Simulation summary

Calculations on Cu2SiTe3 in Imm2, no. 44 with HSE06 hybrid DFT yield a calculated band gap of 0.00 eV.
Calculations on Na2CaTiO4 in Pmn21, no. 31 with r2SCAN+U yield a net magnetic moment of 0.00 μB per atom.
With PBEsol, fully quasi-harmonic, we obtain for Ca3Zn5Ge in Imm2, no. 44 a mean linear thermal expansion at 300 K in the full quasi-harmonic approximation by PBEsol of 23.2 10⁻⁶/K.
With r2SCAN+U+rVV10, we obtain for KMnO2 in Cm, no. 8 a formation energy of -1.93 eV per atom.
Calculations on Cs3Ag3Bi2 in P-3m1 with r2SCAN+rVV10 yield a formation energy of -0.17 eV per atom.
With r2SCAN meta-GGA, we obtain for NaGeB3 in R-3m, no. 166 a net magnetic moment of 0.00 μB per atom.
Calculations on CdSi2Te in P2221, no. 17 with r2SCAN meta-GGA yield a formation energy of 0.15 eV per atom.
With r2SCAN+U, we obtain for K6Lu5VO12 in R3m a density of 6.17 g/cm³ and an energy above competing phases of 60 meV/atom.
Measurements on MnCr2S4 (Fd-3m) find a saturation moment per atom of 0.1857 μB (powder, 4.2 K, magnetisation). Calculations on MnCr2S4 in Pm with r2SCAN meta-GGA yield a net magnetic moment of 1.21 μB per atom.
Calculations on BaUSb2N in P4/nmm with r2SCAN meta-GGA (remark: the magnetic order is undecided) yield a largest atomic moment of 1.42 μB, a magnetisation of 0.11 T, a size of the spin polarisation at Fermi level of 63 % and a lead of parallel spins over the best other order of 0.0 meV per magnetic atom.
Calculations on Lu3Co14Pd11 in P4/mmm, no. 123 with DFT (PBEsol) yield a density of 11.21 g/cm³ and a states at Fermi level of 0.92 per eV per atom.
With r2SCAN meta-GGA, we obtain for Th3Os3Ir4B2 in R3m, no. 160 a bulk modulus of 234 GPa.
With r2SCAN meta-GGA, we obtain for LaGaO3 in Cmcm, no. 63 a net magnetic moment of 0.00 μB per atom.
With r2SCAN+rVV10, we obtain for AuAs in P212121, no. 19 a density of 10.98 g/cm³, a cohesive energy of 3.28 eV/atom and a states at Fermi level of 0.075 per eV per atom.
Calculations on ilmenite-type CdGeO3 with AFQMC on cohesion (against r2SCAN) yield a correction by AFQMC to the cohesive energy of 0.02 eV per atom.
With HSE06 hybrid DFT, we obtain for Ba2CeSnO6 in I4/m, no. 87 a calculated band gap of 4.26 eV.
With HSE06 hybrid DFT, we obtain for RbNbO3 in P4mm, no. 99 a calculated band gap of 2.87 eV.
With r2SCAN meta-GGA, we obtain for NiCo2O2(BO3) in P2/m, no. 10 (remark: the magnetic order is undecided) a largest atomic moment of 2.45 μB, a magnetisation of 0.15 T and a size of the spin polarisation at Fermi level of 49 %.
With DFT (PBE), we obtain for LiRh2B2 in Fddd a volume of 13.7 Å³ per atom.
With r2SCAN+U, we obtain for Sr3FeMoO7 in I4mm a density of 5.40 g/cm³ and an energy above competing phases of 5 meV/atom.
Calculations on NaAu2 in Fd-3m with r2SCAN meta-GGA yield a net magnetic moment of 0.00 μB per atom.
With r2SCAN+rVV10, we obtain for Na2HfTeO6 in R-3, no. 148 a volume of 11.8 Å³ per atom.
Experimentally, LaF3 (P-3c1) has an optical gap of 10.1 eV (295 K, synchrotron VUV absorption edge). Calculations on LaF3 in P63/m, no. 176 with PBE0 yield a calculated band gap of 10.54 eV.
Calculations on KCuGaF6 in P-421m with HSE06+D3 yield a largest atomic moment of 0.82 μB, a magnetisation of 0.00 T and a lead of parallel spins over the best other order of -65 meV per magnetic atom.